Ti₂Ni₂In(100) surface in P4₂/mnm, tetragonal, d_slab = 13.7 Å
functional: r²SCAN
theoretical band gap: 0.00 eV

wurtzite BeTe(11-20) surface, d_slab = 8.0 Å
functional: SevenNet-0 (machine-learned potential)
surface energy: 0.38 J/m²

BiSb₃Te₆ in Pm, monoclinic, two-dimensional structure, layer count 1
functional: PBE+D3(BJ)
electron affinity: 4.22 eV

HfTi7Si8 in Pm, Zr substituting for Ti (site 7 of 7), 1 in 14
functional: r²SCAN
substitution energy: -0.10 eV

LiBaH₃ in Pm-3m, cubic
functional: PBE
theoretical widest gap near the Fermi level: 2.202 eV
theoretical gap between filled and empty levels: 2.202 eV

Mo₃SSe₄Te in Cm, monoclinic, selenium-site iodine (I_{Se}) (site 1 of 4), substitution level 1/12
functional: PBE+D3(BJ)
lattice constant a: 13.19 Å
lattice constant b: 3.301 Å
lattice constant c: 9.991 Å
mean distance from the doped site to its 3 nearest neighbours: 2.713 Å
change in volume per atom: 1.976 %

MgCuAs in P4/nmm, tetragonal, arsenic-site carbon (C_{As}), substitution level 1/8
functional: PBE+D3(BJ)
density of states within about 0.4 eV of the Fermi level: 0.155 states/eV per atom

MoTe₂, tellurium-site arsenic (As_{Te}) in a sheet, 7.14% As doping
functional: WC
remark: doubtful
work function: 4.99 eV

AlBP₂ in P-4m2, tetragonal
functional: HSE06@PBE
theoretical band gap: 1.33 eV

Ti₃SnSe₈, neutral tin-on-selenium antisite (Sn_{Se}) (next to 1 Sn and 2 Ti) in a sheet, 36-site supercell, all Δμ = 0 relative to the elemental phases
functional: SevenNet-l3i5 (machine-learned potential)
defect formation energy: 0.72 eV

Mg₂Cd₂Se₃Te in Pmm2, orthorhombic, neutral cadmium-on-tellurium antisite (Cd_{Te}), 32-site supercell, all Δμ = 0 relative to the elemental phases
functional: MACE-MPA-0 (machine-learned potential)
defect formation energy: 2.79 eV

ordered Hf₀.₅Zr₀.₅O₂(110) surface in I4₁/a, tetragonal, d_slab = 5.4 Å
functional: PBEsol
ionization potential: 5.31 eV

MgAgAs-type ScAuSn
functional: r²SCAN
theoretical smallest direct gap: 1.545 eV

YSc2N3 in I4/mmm
functional: PET-OMAD-S (machine-learned potential)
bulk modulus: 182 GPa

rhombohedral Al4C3 in R-3m
functional: PBEsol
remark: doubtful: it includes the strain energy of another functional's geometry
energy of formation: -0.07 eV per atom
observed: formation enthalpy = -215.8 kJ/mol, or -0.3195 eV/atom (298 K)

LuNi₂Si₂ in I4/mmm, tetragonal, neutral lutetium-on-nickel antisite (Lu_{Ni}), biaxial ε∥ = -1% on (001), 25 atoms/cell
functional: WC
density of states within about 0.4 eV of the Fermi level: 0.466 states/eV per atom

mitrofanovite Pt₃Te₄
functional: PBE
density of states within about 0.2 eV of the Fermi level: 0.333 states/eV per atom

SiGe7 in P-43m, Al substituting for Ge (next to 4 Ge), 1 in 56
functional: PBE
substitution energy: 0.15 eV

Ga3B3AsSb5 in Cm
functional: LDA
volume: 21.4 Å³ per atom

Sb₂S₃, sulfur-site iodine (I_{S}) (6-fold site) in a sheet, with 16.7% iodine and -0.5% equibiaxial strain in the sheet plane
functional: PBE+D3
remark: doubtful
work function: 5.01 eV

Bi₂Sb₂SeTe₅ in Pm, monoclinic
functional: LDA
volume: 31.4 Å³ per atom

TiCrC2 in R-3m
functional: BLYP
remark: doubtful: it includes the strain energy of another functional's geometry
energy of formation: -0.40 eV per atom

CSi₃ in Cm, monoclinic
functional: SCAN
density of states within about 0.4 eV of the Fermi level: 0.131 states/eV per atom

NbC in Immm, orthorhombic
functional: LAK
theoretical band gap: 0.00 eV
observed: NbC (Fm-3m): band gap = 0 eV (a metal, no gap)

TaW₂(001) surface in Fmmm, orthorhombic, d_slab = 20.3 Å
functional: PBEsol
mean distance to the nearest neighbour: 2.717 Å
distance between the film's outermost nuclei: 17.92 Å
shortest distance between two atoms: 2.702 Å

InAlPAs(11-20) surface in R3m, rhombohedral, d_slab = 8.2 Å
functional: PBEsol
mean distance to the nearest neighbour: 2.427 Å
distance between the film's outermost nuclei: 7.105 Å
shortest distance between two atoms: 2.331 Å

MgCoF4 in Cmmm, (010) surface, 13.2 Å film
functional: PBEsol
mean distance to the nearest neighbour: 1.978 Å
distance between the film's outermost nuclei: 12.64 Å
shortest distance between two atoms: 1.918 Å

half-Heusler HfNiSi
functional: HSE03
theoretical smallest direct gap: 1.415 eV

ordered CsCl₀.₇₅Br₀.₂₅ in Pmmm, orthorhombic, bromine-site tellurium (Te_{Br}), substitution level 1/4
functional: LDA
net spin moment of the cell: 1.001 μB

Ba₂ZrSnO₆ in Fm-3m, cubic
functional: r²SCAN+D3(BJ)-ATM
theoretical widest gap near the Fermi level: 4.864 eV
theoretical gap between filled and empty levels: 4.864 eV
observed: BaZr0.5Sn0.5O3 (alloy, Pm-3m): band gap = 4.2 eV (UV-vis diffuse reflectance at room temperature)

CuPt-ordered Ga₀.₅Al₀.₅As(11-20) surface, d_slab = 4.1 Å
functional: PBE
electron affinity: 3.68 eV

HfWCN in P3m1, trigonal, carbon-site boron (B_{C}), substitution level 1/9
functional: r²SCAN+SOC
remark: doubtful: it includes the strain energy of another functional's geometry
substitution energy: 1.11 eV